DFT results

PBEsol+U predicts that orthorhombic sodium cobalt fluoride NaCoF$_4$(010) (Cmmm) (film thickness 10.7 Å) has a largest spin moment on one atom of 3.251 μB.
PBE predicts that Sn substituting for Ga in InGaAlP3 (P3m1) (1 in 4) has a lattice constant a of 4.037 Å, a lattice constant c of 9.858 Å, a mean distance from the doped site to its 4 nearest neighbours of 2.575 Å and a change in volume per atom of 2.435 %.
PBEsol gives trigonal zinc tin nitride (ZnSnN$_2$) (P3m1) a volume of 13.4 Å³/atom.
r2SCAN gives trigonal ordered PtS$_{1.5}$Te$_{0.5}$ (P3m1) a density of states within about 0.4 eV of the Fermi level of 0.211 states/eV per atom.
PBEsol gives Ta substituting for Ti in rutile TiO2 (P42/mnm) (under -1% of biaxial strain in the (001) plane, 6.25% Ta) a lattice constant a of 4.548 Å, a lattice constant c of 2.972 Å, a mean distance from the doped site to its 6 nearest neighbours of 1.969 Å and a change in volume per atom of 0.474 %.
PBE predicts that Sr3P4 (Fdd2) (remark: doubtful: it includes the strain energy of another functional's geometry) has a formation energy of -0.95 eV/atom.
PBE gives a V$_\text{Se}$ (q = 0) center (next to 3 W) in hexagonal ordered W$_{0.5}$Mo$_{0.5}$Se$_2$ (P$\bar{6}$m2) (24-atom supercell, referenced to the pure elements) (remark: doubtful: it includes the strain energy of another functional's geometry) a formation energy of 2.66 eV.
LAK gives a V$_\text{O}$ (q = 0) center (next to 6 Mg) in trigonal magnesium zinc oxide Mg$_2$ZnO$_3$ (P$\bar{3}$m1) (24-atom supercell under +1.2% (0001) biaxial strain ({111} of the parent cubic lattice)) a calculated gap between filled and empty levels of 2.059 eV.
PBEsol predicts that orthorhombic HgPb$_3$SeTe$_3$(010) (Amm2) (film thickness 12.1 Å) has an ionization energy of 4.77 eV.
LDA predicts that K2AgBi (Cmcm) has a volume of 32.7 Å³/atom. As measured, K2AgBi (C2221) has a volume of 35.01 Å³/atom (diffraction).
PBEsol predicts that D023 zirconium trialuminide has a density of states within about 0.2 eV of the Fermi level of 0.268 states/eV per atom.
r2SCAN predicts that the (001) surface of Li2HOI (Pnma) (9.7 Å film) has a calculated smallest direct gap of 4.394 eV.
HSE03 predicts that a two-dimensional crystal of ordered InSe$_{0.625}$S$_{0.375}$ has a calculated band gap of 2.14 eV.
r2SCAN predicts that a sheet of Ga2TeSe (R3m) (3 layers) (remark: doubtful) has an ionization energy of 4.67 eV.
PBEsol+D3 gives trigonal AlAsIn$_2$P$_2$(11$\bar{2}$0) (P3m1) (film thickness 4.2 Å) an electron affinity of 3.56 eV.
PBE gives BiSb (P21/m) a lattice constant a of 4.764 Å, a lattice constant b of 4.485 Å, a lattice constant c of 6.541 Å and a β of the conventional cell of 95.14 °.
PBE+D3 predicts that a two-dimensional crystal of monoclinic SSb$_2$SeTe (Pm) (3-layer slab) (remark: doubtful) has an electron affinity of 4.45 eV.
PBEsol predicts that rhombohedral ordered Cd$_{0.2}$Hg$_{0.2}$Zn$_{0.6}$S(11$\bar{2}$0) (R3m) (film thickness 3.9 Å) has a calculated smallest direct gap of 2.292 eV.
PBE predicts that the (001) surface of InTe (Fm-3m) (15.7 Å film) has a work function of 4.52 eV.
HSE06 gives W2Mo2Se7Te (Cm) a calculated widest gap near the Fermi level of 1.384 eV and a calculated gap between filled and empty levels of 1.384 eV.
PBE gives the (001) surface of ZnBi (Pbca) (12.7 Å film) a surface energy of 0.14 J/m2.
PET-OMat-S (machine-learned potential) predicts that a (110) slab of tetragonal CoAgAl$_2$ intermetallic (P4/mmm) (film thickness 4.0 Å) has a surface energy of 1.40 J/m2.
r2SCAN predicts that SrCa4La3 (Im-3m) has a density of states within about 0.4 eV of the Fermi level of 1.398 states/eV per atom, a shear modulus (Hill average) of 12.79 GPa, a Young's modulus (Hill average) of 31.89 GPa, a highest zone-centre vibration of the computed cell of 156.4 cm⁻¹ and an energy of mixing from SrCa and CaLa in the Pm-3m structure of 23.73 meV/atom.
r2SCAN gives tetragonal zirconium silicide Zr$_3$Si(110) (P4$_2$/n) (film thickness 7.7 Å) a density of states within about 0.2 eV of the Fermi level of 0.922 states/eV per atom.